Calculated properties

With r²SCAN+rVV10, we obtain for AlLiTe₂ (I4̄2d) a shear modulus of 14 GPa and a Young's modulus of 37 GPa.
Calculations on α-NaS₂Sb with r²SCAN+rVV10 yield a bulk modulus of 30 GPa.
Calculations on F₆HfV (Fm3̄m) with hybrid DFT (HSE06) yield a formation energy of -3.72 eV per atom.
With DFT (r2SCAN), we obtain for AlOZr₃ (Cmcm) a bulk modulus of 146 GPa.
With hybrid DFT (HSE06), we obtain for Ba₂NiO₆U (Fm3̄m) a computed band gap of 3.18 eV.
With PBEsol+DMFT at 600 K with a fixed double counting, we obtain for Mg2Ir12Si7 (P-6) a magnetic ions' share of the states at the poorer edge of the gap by DMFT, taken as 0 if there is no gap or a wide band sets it of 0.00 %.
With hybrid DFT (HSE06), we obtain for half-Heusler PdSbY (F4̄3m) a computed least direct gap of 1.32 eV.
Calculations on LaIn2Bi2 (Cmcm) with r²SCAN+rVV10 yield a volume of 29.6 Å³ per atom.
With r²SCAN+DMFT at 600 K with a fixed double counting, paramagnetic, we obtain for 1T-CrSe₂ (double counting: fixed, kelvin: 600) a paramagnet's gap by DMFT of 0.0 eV, a paramagnet's largest lasting local moment along one axis by DMFT of 2.68 μB and a largest instantaneous local moment along one axis by DMFT of 3.05 μB. Experimentally, CrSe2 (1H (trigonal prismatic) monolayer, P63/mmc) has a band gap of 0.75 eV (monolayer, film, nanostructure, scanning tunneling spectroscopy).
With diffusion Monte Carlo on cohesion (with LDA's fixed nodes, against r²SCAN+rVV10), we obtain for Rb₂Mg(H₂P₂O₇)₂·2H₂O (P1̄) a correction by diffusion Monte Carlo to the cohesive energy of -0.09 eV per atom.
With DFT (r2SCAN), we obtain for Li₈Nb₇O₂₄Ta (R3) a formation energy of -2.81 eV per atom.
With r²SCAN+rVV10, we obtain for Zn3(AsO4)2·4H2O (P-1) a net magnetic moment of 0.00 μB per atom.
With OFR2, we obtain for AlC₃Ta₄ MAX phase a net magnetic moment of 0.00 μB per atom.
With G₀W₀@r²SCAN, before the exciton, we obtain for AgF₄Na (I4/mcm) a computed band gap by G0W0, before the exciton of 5.15 eV.
Calculations on BaMoF7 (P21/c) with r²SCAN+U (remark: the magnetic order is undecided) yield a net magnetic moment of 0.11 μB per atom.
Calculations on O'3-NaNiO2 (C2/m) with DFT (r2SCAN) yield a density of 4.84 g/cm³, an energy above competing phases of -26 meV/atom and a cohesive energy of 4.25 eV/atom. As measured, it has a density of 4.72 g/cm³ (monoclinic low-temperature form).
Calculations on pyrochlore O₇Sc₂Si₂ with DFT (r2SCAN) yield a volume of 9.1 Å³ per atom. Measurements on O7Sc2Si2 (C2/m) find a volume of 11.47 Å³/atom (diffraction).
Calculations on La₁₂Ni₆Zn (Im3̄) with DFT (r2SCAN) yield a density of 6.61 g/cm³, an energy above competing phases of -2 meV/atom, a cohesive energy of 4.26 eV/atom and a states at Fermi level of 0.90 per eV per atom.
With r²SCAN+U, we obtain for CeCsMnO₃ (Cmcm) a volume of 20.4 Å³ per atom.
With DFT (r2SCAN), we obtain for HfPRh₆Si₃ (P6̄m2) a formation energy of -0.92 eV per atom.
With DFT (r2SCAN), we obtain for Ga₇Ni₂Y₃ (Cmmm) a net magnetic moment of 0.00 μB per atom.
With DFT (r2SCAN), we obtain for C₂LaLiN₄ (P2₁/m) a formation energy of -0.88 eV per atom.
Calculations on Ge₃NdV (P6₃/mmc) with DFT (r2SCAN) (remark: 4f moments left out) yield a largest atomic moment of 1.53 μB, a magnetisation of 0.00 T, a size of the spin polarisation at Fermi level of 0.00 % and a lead of parallel spins over the best other order of -136 meV per magnetic atom.
Calculations on FeH₈Li₆ (Fm3̄m) with DFT (r2SCAN) yield a formation energy of -0.40 eV per atom.
With AFQMC on the volume (against r²SCAN), we obtain for GeO₆Si₂ (C2/c) a correction by AFQMC to the volume of -1.9 %.
With DFT (r2SCAN), we obtain for Cd₂Hg (I4/mmm) a computed band gap of 0.00 eV.
Calculations on orthorhombic O₃Sb₂ (Pccn) with DFT (r2SCAN) yield a shear modulus of 25 GPa and a Young's modulus of 55 GPa.
Calculations on Gd₂HgO₄ (C2/m) with hybrid DFT (HSE06) yield a computed least direct gap of 3.91 eV, a density of 8.83 g/cm³ and an energy above competing phases of -28 meV/atom.
Calculations on B2 FeRh (Pm3̄m) with DFT (r2SCAN) yield a density of 9.84 g/cm³, an energy above competing phases of -33 meV/atom, a cohesive energy of 5.29 eV/atom and a states at Fermi level of 0.86 per eV per atom.
With DFT (r2SCAN), we obtain for CoFe₈ (I4/mmm) a volume of 11.6 Å³ per atom.
With r²SCAN+rVV10, we obtain for Mg3(BO3)2 (Pnnm) a shear modulus of 88 GPa and a Young's modulus of 218 GPa.
With DFT (r2SCAN), we obtain for MnAl3 (P-1) a shear modulus of 46 GPa and a Young's modulus of 116 GPa.